formula, space group, case, experiment, theory, remark, result
rhombohedral Al2NP, #160, -2.4% biaxial strain in the (0001) plane, -, DFT (PBEsol), -, lowest ω_opt(Γ) (< 0 if imaginary) 144.4 cm^-1
monoclinic Pt2IrPd3Ge3, #6, -, -, DFT (r2SCAN), -, mean density of states in a window of roughly ±0.2 eV centred on EF 0.288 states/eV per atom
CdCl2, R-3m, -, -, r2SCAN+D3(BJ)-ATM, -, polycrystalline shear modulus in the Voigt-Reuss-Hill approximation 10.67 GPa; Young's modulus (Voigt–Reuss–Hill average) 27.46 GPa; single-crystal elastic constant C11 58.36 GPa; single-crystal elastic constant C12 22.18 GPa; single-crystal elastic constant C13 10.40 GPa
tetragonal PbZrBa2O6, #123, +1.2% biaxial strain in the (001) plane, -, SevenNet-l3i5 (machine-learned potential), without LO-TO splitting, highest optical phonon frequency at Γ 653 cm^-1
MnP-type nickel monosilicide, #62, -, volume 12.10 Å³/atom (diffraction), PET-OMat-S (machine-learned potential), -, average volume per atom 12.1 Å^3/atom
hexagonal SnTaS4, #187, -, -, DFT-LDA, -, average volume per atom 19.3 Å^3/atom
monoclinic SnGeGaSb3Te8, #6, -1.2% uniaxial strain along [010], -, PBE+D3(BJ), -, longest center-to-vertex distance in the Sn coordination polyhedron 3.046 Å; mean transverse normal strain 0.393 %
hexagonal zirconium mononitride, #194, +2.25% biaxial strain in the (10-10) plane, -, DFT (r2SCAN), -, mean density of states in a window of roughly ±0.2 eV centred on EF 0.289 states/eV per atom; elastic strain energy 20.15 meV atom⁻¹; mean in-plane stress (negative in compression) 11.55 GPa
tetragonal Zn2Co3Fe3C2, #99, +1% biaxial strain in the (001) plane, -, SevenNet-l3i5 (machine-learned potential), -, elastic strain energy 1.876 meV atom⁻¹; mean in-plane stress (negative in compression) 2.788 GPa
rhombohedral MnCr3Si4, #146, +1.6% biaxial strain in the (0001) plane, -, LAK, doubtful, net magnetization 0.77 μ_B/atom
trigonal ordered Cd0.5Hg0.5S, #156, P3m1 order with 33% unlike pairs, -, DFT (PBEsol), -, ΔHf -0.43 eV atom⁻¹
rhombohedral NbHfO4, #166, +1.2% uniaxial strain along [0001], -, DFT (PBE), -, mean density of states in a window of roughly ±0.2 eV centred on EF 0.965 states/eV per atom; elastic strain energy 0.372 meV atom⁻¹; longitudinal stress in uniaxial tension (+) or compression (−) 1.785 GPa
trigonal Cd4SSe2Te, #156, P3m1 order with 20% unlike pairs, -, Stillinger-Weber (force field), -, average volume per atom 28.4 Å^3/atom
InMo6S8 Chevrel phase, -, -2.25% biaxial strain in the (0001) plane, -, GFN1-xTB (tight binding), -, mean density of states in a window of roughly ±0.4 eV centred on EF 0.671 states/eV per atom; elastic strain energy 9.069 meV atom⁻¹; mean in-plane stress (negative in compression) -4.068 GPa
CuAu-ordered GaP0.5As0.5, -, -1% biaxial strain in the (100) plane, -, DFT (PBE), -, lowest ω_opt(Γ) (< 0 if imaginary) 88.09 cm^-1
cubic indium monotelluride, #225, at 4 GPa, -, WC, -, mean density of states in a window of roughly ±0.2 eV centred on EF 0.411 states/eV per atom
orthorhombic Zn4Te2SSe, #38, at 6 GPa, -, PBE+D3, -, hole conductivity effective mass (directional harmonic mean) 0.234 m_0
monoclinic Mn5CaO8, #5, -, -, PBE+U, -, ΔHf -2.23 eV atom⁻¹
trigonal ordered ZnSe0.5Te0.5, #156, -, -, PET-OMat-S (machine-learned potential), -, average volume per atom 26.6 Å^3/atom
orthorhombic Co4Fe9Mn3, #47, +1.5% uniaxial strain along [001], -, SevenNet-l3i5 (machine-learned potential), -, average volume per atom 11.4 Å^3/atom
Li2VNbS6, R3, -, -, SevenNet-l3i5 (machine-learned potential), -, average volume per atom 18.6 Å^3/atom
6H-ZnSe, P63mc, started as P63mc, ZnSe (F-43m): volume 22.76 Å³/atom (diffraction), DFT (PBEsol), -, average volume per atom 22.4 Å^3/atom
rock-salt PbTe, Fm-3m, "+2.4% biaxial strain in the (111) plane, other dimensions held", "unstrained PbTe (Fm-3m): electronic permittivity 33 (approximate value), refractive index 5.48 (at 18520 nm)", DFT-LDA, doubtful, mean high-frequency relative permittivity 30.44; zero-frequency electronic refractive index (directional average) 5.518
orthorhombic trimanganese carbide, #63, at 6 GPa, -, r2SCAN+rVV10, doubtful, average volume per atom 8.7 Å^3/atom
S, P3121, +2.25% biaxial strain in the (0001) plane, unstrained S (Fddd): volume 25.32 Å³/atom (diffraction), revPBE+D3, -, average volume per atom 26.6 Å^3/atom
rutile magnesium fluoride, #136, -4.5% uniaxial strain along [100], "unstrained MgF2 (P42/mnm): density 3.18 g/cm³ (Irtran-1); unstrained MgF2 (rutile, P42/mnm): a = 4.64, c = 3.06 Å", DFT (PBEsol), -, cell parameter along the c axis 3.073 Å; crystallographic density Dx 3.209 g/cm³; avg. NN distance rNN 1.971 Å; minimum distance from Mg to its nearest neighbors 1.971 Å; longest center-to-vertex distance in the Mg coordination polyhedron 1.997 Å; mean transverse normal strain 1.641 %
cubic MnMg, #221, on the lattice of LiMg, -, DFT-LDA, -, mean density of states in a window of roughly ±0.2 eV centred on EF 0.967 states/eV per atom; mean magnitude of the group velocity on the Fermi surface 3.751 10⁵ m/s; spin polarization near the Fermi level -57.38 %; maximum site-projected spin moment 3.698 μ_B
trigonal AlIn2P2As, #156, +3% biaxial strain in the (0001) plane, -, GFN1-xTB (tight binding), -, average volume per atom 25.3 Å^3/atom
trigonal ordered Mg0.5Cd0.5Te, #156, +1.5% biaxial strain in the (0001) plane, -, DFT (PBEsol), without LO-TO splitting, highest optical phonon frequency at Γ 238 cm^-1
tetragonal barium titanium oxide, #87, "+2% biaxial strain in the (001) plane, other dimensions held", -, DFT (PBE), doubtful, hole conductivity effective mass (directional harmonic mean) 2.447 m_0
2H-gallium(III) arsenide, -, -1% biaxial strain in the (10-10) plane, unstrained GaAs (F-43m): band gap 1.43 eV (bulk), GW (G0W0 from PBE), -, calculated band gap 1.20 eV
tetragonal FeMn2CSn, #123, at 2 GPa, -, DFT (PBEsol), -, net magnetization 0.67 μ_B/atom